We ran r²SCAN on TiAu2Zn (No. 123) (remark: without LO-TO splitting) and found that its highest phonon wavenumber at q = 0 (without LO–TO splitting) is 222 cm^-1.
We ran EAM (force field) on CuAl (No. 221) (lattice parameters set to NiAl values) (remark: without LO-TO splitting) and found that its highest phonon wavenumber at q = 0 (without LO–TO splitting) is 271 cm^-1.
We ran r²SCAN on InAl2 (P-3m1) (remark: without LO-TO splitting) and found that its highest phonon wavenumber at q = 0 (without LO–TO splitting) is 269 cm^-1.
We ran r2SCAN+D3(BJ) on C5H5NO3 (No. 62) (at 2 GPa) (remark: without LO-TO splitting) and found that its highest phonon wavenumber at q = 0 (without LO–TO splitting) is 3229 cm^-1.
When Hf8Mo (No. 139) is calculated with SevenNet-l3i5 (machine-learned potential) (remark: without LO-TO splitting), the highest phonon wavenumber at q = 0 (without LO–TO splitting) is 141 cm^-1.
We ran MACE-MPA-0 (machine-learned potential) on Au2Pd3NiIn2 (Amm2) (remark: without LO-TO splitting) and found that its highest phonon wavenumber at q = 0 (without LO–TO splitting) is 171 cm^-1.
When TiCo6Al5 (No. 65) is calculated with EAM (force field) (remark: without LO-TO splitting), the highest phonon wavenumber at q = 0 (without LO–TO splitting) is 328 cm^-1.
We ran MACE-MPA-0 (machine-learned potential) on FeGa6Ge2 (No. 189) (remark: without LO-TO splitting) and found that its highest phonon wavenumber at q = 0 (without LO–TO splitting) is 195 cm^-1.
When TaMnPt6 (No. 123) is calculated with rVV10 (remark: without LO-TO splitting), the highest phonon wavenumber at q = 0 (without LO–TO splitting) is 183 cm^-1.
When AuSbS2 (No. 62) is calculated with MACE-MPA-0+D3(BJ) (machine-learned potential) (remark: without LO-TO splitting), the highest phonon wavenumber at q = 0 (without LO–TO splitting) is 309 cm^-1.
When ordered Ag2CdSi0.5Ge0.5Se2Te2 (No. 5) is calculated with MACE-MPA-0 (machine-learned potential) (remark: without LO-TO splitting), the highest phonon wavenumber at q = 0 (without LO–TO splitting) is 335 cm^-1.
When ordered ZnS0.75Te0.125Se0.125 (No. 6) is calculated with SevenNet-0 (machine-learned potential) (remark: without LO-TO splitting), the highest phonon wavenumber at q = 0 (without LO–TO splitting) is 269 cm^-1.
We ran rVV10 on C18H10Br2N2O4 (P21/c) (at 1 GPa) (remark: doubtful: the cell's symmetry or starting geometry may have kept it from a lower structure; without LO-TO splitting) and found that its highest phonon wavenumber at q = 0 (without LO–TO splitting) is 3160 cm^-1.
We ran PET-OMAD-S+D3(BJ) (machine-learned potential) on SiBiSe3 (No. 148) (remark: without LO-TO splitting) and found that its highest phonon wavenumber at q = 0 (without LO–TO splitting) is 533 cm^-1.
We ran PET-MAD-S 1.6 (machine-learned potential) on Cs3PoF (No. 221) (remark: without LO-TO splitting) and found that its highest phonon wavenumber at q = 0 (without LO–TO splitting) is 154 cm^-1.
When ThFe2Si2 (No. 139) (-3.6% axial strain in the [100] direction) is calculated with PET-OMat-S (machine-learned potential) (remark: without LO-TO splitting), the highest phonon wavenumber at q = 0 (without LO–TO splitting) is 429 cm^-1.
When La2SmAg (No. 139) is calculated with MACE-MPA-0 (machine-learned potential) (remark: not the ground state; without LO-TO splitting), the highest phonon wavenumber at q = 0 (without LO–TO splitting) is 92 cm^-1.
We ran PET-OMAD-S (machine-learned potential) on WPdTe3Se (No. 156) (remark: without LO-TO splitting) and found that its highest phonon wavenumber at q = 0 (without LO–TO splitting) is 216 cm^-1.
We ran PBEsol on Ba3La6CoNi2 (No. 162) (remark: without LO-TO splitting) and found that its highest phonon wavenumber at q = 0 (without LO–TO splitting) is 154 cm^-1.
We ran HSE06+D3 on CS2 (No. 62) (at 1.5 GPa) (remark: without LO-TO splitting) and found that its highest phonon wavenumber at q = 0 (without LO–TO splitting) is 1578 cm^-1. When CS2 (Cmce) at ambient pressure is measured, the highest zone-centre phonon is 1530 cm⁻¹ (ATR infrared).
When PdFe6 (No. 12) is calculated with PET-OMat-S (machine-learned potential) (remark: without LO-TO splitting), the highest phonon wavenumber at q = 0 (without LO–TO splitting) is 276 cm^-1.
We ran MACE-MPA-0 (machine-learned potential) on MgAs2O6 (No. 162) (remark: without LO-TO splitting) and found that its highest phonon wavenumber at q = 0 (without LO–TO splitting) is 694 cm^-1.
When Ba2IrPtS6 (Fm-3m) is calculated with MACE-MPA-0 (machine-learned potential) (remark: without LO-TO splitting), the highest phonon wavenumber at q = 0 (without LO–TO splitting) is 309 cm^-1.
We ran r²SCAN on HfZr (P-6m2) (+3% biaxial strain in the (0001) plane, other dimensions held) (remark: without LO-TO splitting) and found that its highest phonon wavenumber at q = 0 (without LO–TO splitting) is 111 cm^-1.